First-principles data

PBEsol predicts that cubic holmium digallide (HoGa2) (Fd-3m) (remark: doubtful: the cells may be in different spin or electronic states, so their differences needn't come from the stated change) has a mean atomic volume of 19 A^3/atom. In experiments on HoGa2 (P6/mmm), the volume is 20.51 Å³/atom (diffraction).